DFT results

## AgC4N3 (silver tricyanomethanide) (Ima2, orthorhombic), ultrathin sheet, layer count 2
r2SCAN+D4 results
IP: 6.14 eV

## Pb3Sn2Se4Te(11-20) slab (R3m, rhombohedral), slab thickness = 8.6 Å
HISS results
IP: 4.97 eV

## SrAs2O6(10-11) slab (P63/mcm, hexagonal), slab thickness = 7.9 Å
PBEsol results
IP: 7.04 eV

## Cs2AgVS4(010) slab (Fddd, orthorhombic), slab thickness = 17.4 Å
PBEsol results
IP: 4.50 eV

## Pt2S3Se (P2/m, monoclinic), ultrathin sheet, layer count 2
r2SCAN+D3(BJ) results
IP: 5.72 eV

## Ga5P2Sb3 (Imm2), (010) surface, 10.3 Å film
PBEsol results
IP: 4.70 eV

## WTiO4(110) slab (Pmc21, orthorhombic), slab thickness = 3.6 Å
HSE06 results
remark: doubtful: this k-mesh is coarse for a metal
IP: 5.45 eV

## Ag2HgGeS3Se(010) slab (Cm, monoclinic), slab thickness = 11.9 Å
HISS+SOC results
IP: 6.93 eV

## RaGaAs (P3m1), (11-20) surface, 8.7 Å film
HISS results
IP: 3.30 eV

## Rb4KF5(110) slab (I4/m, tetragonal), slab thickness = 12.4 Å
HISS results
IP: 7.68 eV

## Ag2TeO3 (silver tellurite) (P21/c, monoclinic), (001) surface, slab thickness = 7.2 Å
HSE06 results
IP: 5.64 eV

## As2O3 (arsenic(III) oxide) (C2, monoclinic), ultrathin sheet, 1 layer thick
r2SCAN+rVV10 results
IP: 6.26 eV

## Ba2PtAs2(010) slab (C2/m, monoclinic), slab thickness = 4.3 Å
WC results
IP: 1.99 eV

## ZnInNO(100) slab (Pca21, orthorhombic), slab thickness = 14.7 Å
HSE06 results
IP: 5.94 eV

## CaBi2O4 (R-3m, rhombohedral), ultrathin sheet, layer count 2
rev-vdW-DF2 results
IP: 4.62 eV

## monoclinic sodium hexafluoroscandate(001) slab, slab thickness = 4.1 Å
r2SCAN+D3(BJ) results
IP: 7.53 eV

## Cd5S2Se3 (C2), (100) surface, 18.9 Å film
PBEsol results
IP: 5.75 eV

## MgCdSeTe (R3m), (11-20) surface, 11.0 Å film
r2SCAN+D3(BJ)-ATM results
IP: 5.74 eV

## fergusonite lutetium niobate(110) slab (C2/c, monoclinic), slab thickness = 9.3 Å
HSE06 results
IP: 6.46 eV

## Cs2AgBiCl6 (cesium silver bismuth chloride) (I4/m, tetragonal), (100) surface, slab thickness = 7.5 Å
HSE06 results
IP: 6.98 eV
experiment: Cs2AgBiCl6 (Fm-3m): ionisation energy = 6 eV (film, UPS)

## TlBr (thallium(I) bromide) (Cmcm, orthorhombic), ultrathin sheet, layer count 2
r2SCAN+rVV10 results
IP: 5.44 eV

## YbCeSe3(100) slab (Cmcm, orthorhombic), slab thickness = 6.0 Å
PBEsol results
IP: 4.82 eV

## Be2HgZnSe4(010) slab (Cm, monoclinic), slab thickness = 7.7 Å
PBEsol+D3(BJ) results
IP: 5.78 eV

## Ba2AuSb (Fm-3m), (110) surface, 8.6 Å film
r²SCAN results
IP: 3.20 eV